{"compound": "CaTa2O6", "space_group": "Pbcn", "method": "HSE06 hybrid DFT", "net moment [μB/atom]": 0.00}
{"compound": "rhombohedral La₂Ni₇", "method": "r2SCAN meta-GGA", "remark": "the magnetic order is undecided", "net moment [μB/atom]": 0.15, "expt.": "La2Ni7 (P63/mmc): saturation moment per atom 0.08556 μB (in a saturating field, 4.2 K, magnetisation extrapolated from high field)"}